Compound & Symmetry & System & Method & Remark & Result & measured \\
\hline
LiLaPbP$_{2}$ & Pmmm & - & PBE & - & E$_{form}$ -0.73 eV per atom & - \\
Cd$_{2}$PbZnO$_{4}$ & Amm2 & at a pressure of 6 GPa & r2SCAN+rVV10 & - & DOS within ~0.2 eV of E$_{F}$ 0.095 states/eV per atom & - \\
MgAl$_{2}$CSi & P3m1 & at a pressure of 3 GPa & r2SCAN & - & unit cell dimension a 3.693 Å; c lattice constant 6.195 Å; ρ 2.687 g/cm3; mean nearest-neighbour (NN) spacing 2.254 Å & - \\
TiCd$_{2}$ & P6$_{3}$/mmc & - & optB88-vdW & - & total magnetic moment per atom 0.49 μ_B/atom & - \\
ordered Sc$_{0.875}$In$_{0.125}$N & P2/m & - & mBJ & - & m$_{h}$* (harmonic average over directions) 0.567 m₀ & - \\
AuCl & P4$_{2}$/ncm & - & PBE+D3(BJ) & - & lowest optical-branch frequency at the BZ center (negative for an imaginary mode) 26.61 cm⁻¹ & - \\
CoPtPdNi & Pmmm & - & vdW-DF-cx & - & DOS within ~0.2 eV of E$_{F}$ 1.433 states/eV per atom; Fermi-surface average of v$_{F}$ 2.652 10⁵ m/s; electron spin polarization in an energy window around E$_{F}$ -70.30 %; maximum site-projected spin moment 1.845 μB & - \\
HgZnSTe & P3m1 & +0.75% biaxial strain in the (0001) plane & r2SCAN & - & strain energy 0.886 meV/atom; average of the two in-plane principal stresses (tension taken as positive) 0.736 GPa & - \\
AgIn$_{4}$ & I4/mmm & - & r2SCAN+rVV10 & doubtful: it includes the strain energy of another functional's geometry & E$_{form}$ 0.01 eV per atom & - \\
MnFePt$_{3}$Ni$_{3}$ & P$\bar{4}$m2 & using the MnFeCo$_{3}$Ni$_{3}$ cell parameters & vdW-DF2 & - & DOS within ~0.2 eV of E$_{F}$ 0.750 states/eV per atom; electron spin polarization in an energy window around E$_{F}$ -21.90 %; maximum site-projected spin moment 3.249 μB & - \\
SiS$_{2}$ & P3$_{1}$21 & - & LDA & without LO-TO splitting & top zone-centre optical mode 546 cm⁻¹ & SiS2 (bulk chain structure of edge-sharing tetrahedra, Ibam): highest zone-centre phonon 630 cm⁻¹ (Raman) \\
GeBi$_{4}$Te$_{7}$ & P$\bar{3}$m1 & +2.25% shear deformation between [11$\bar{2}$0] and [1$\bar{1}$00] & rev-vdW-DF2 & - & electron band mass 0.11 m₀ & GeBi4Te7 (P-3m1): electron mass 0.27 m_e (298 K, conductivity mass, strongly degenerate n-type, plasma-edge reflectivity) \\
Ge$_{2}$SiN$_{4}$ & P2$_{1}$/m & - & PBE & - & atomic volume 12.1 A^3/atom & - \\
Sn$_{7}$Si$_{5}$ & P3m1 & - & SevenNet-l3i5 (machine-learned potential) & - & E$_{form}$ 0.17 eV per atom & - \\
AlCl3 & C2/m & +1% uniaxial strain along [010] & PBE+D3(BJ) & - & strain energy 0.418 meV/atom; uniaxial stress σ (positive in tension) 0.656 GPa & - \\
Pb$_{4}$S$_{2}$SeTe & P3m1 & - & PBEsol & - & atomic volume 35.7 A^3/atom & - \\
Zn2SeTe & P3m1 & +1.5% biaxial strain in the (11-20) plane & WC & - & calculated band gap 0.17 eV & unstrained ZnSe0.5Te0.5 (alloy, F-43m): band gap 2.3 eV \\
ordered Zr$_{0.5}$Ti$_{0.5}$Si$_{2}$ & F222 & under biaxial strain of +1.6% in the (001) plane & PBEsol & - & DOS within ~0.2 eV of E$_{F}$ 0.370 states/eV per atom & - \\
rhombohedral perovskite CsGeCl$_{3}$ & - & using the CsGeBr$_{3}$ cell parameters & PBEsol & doubtful & ν$_{H}$ 0.126 & - \\
Cd3PAs & Cmme & - & PET-MAD-S 1.6 (machine-learned potential) & - & lowest optical-branch frequency at the BZ center (negative for an imaginary mode) -59.15 cm⁻¹ & - \\
W$_{3}$VSe$_{8}$ & P3m1 & - & HSEsol & - & maximum site-projected spin moment 1.141 μB & - \\
InGaO$_{3}$ & R3c & under biaxial strain of +1.6% in the (11$\bar{2}$0) plane & PET-MAD-S 1.6 (machine-learned potential) & - & atomic volume 11.2 A^3/atom & unstrained InGaO3 (P63/mmc): volume 11.42 Å³/atom (diffraction) \\
TaNb2C3 & Cm & - & MS2 & doubtful: it includes the strain energy of another functional's geometry & E$_{form}$ -0.49 eV per atom & - \\
Ba$_{2}$Al$_{4}$AsP$_{3}$ & P2$_{1}$ & uniaxial strain ∥ [100]: -1.5% & PET-OMat-S (machine-learned potential) & - & atomic volume 25.1 A^3/atom & - \\
AuCuO$_{2}$ & R$\bar{3}$m & - & MACE-MPA-0 (machine-learned potential) & - & E$_{form}$ -0.18 eV per atom & - \\
K$_{2}$Ni$_{3}$Si$_{5}$O$_{14}$ & P$\bar{1}$ & - & r2SCAN & - & maximum site-projected spin moment 1.690 μB & - \\
SnGeSSe$_{3}$ & P3m1 & - & TASK & - & electron band mass 0.40 m₀ & - \\
Hf$_{2}$MoNbO$_{8}$ & Amm2 & - & PBEsol & - & total magnetic moment per atom 0.08 μ_B/atom & - \\
InGa$_{2}$AsSb$_{2}$ & Cm & - & MACE-MPA-0+D3(BJ) (machine-learned potential) & - & atomic volume 28.6 A^3/atom & - \\
ZrCoSi2 & P4/mmm & - & PBE & - & atomic volume 14.4 A^3/atom & - \\
LiCuIn$_{2}$Se$_{4}$ & I$\bar{4}$ & under biaxial strain of -2.4% in the (001) plane & PBE & - & atomic volume 25.6 A^3/atom & - \\
Al$_{2}$B$_{3}$N$_{4}$P & Imm2 & - & MACE-MPA-0+D3(BJ) (machine-learned potential) & - & atomic volume 8.7 A^3/atom & - \\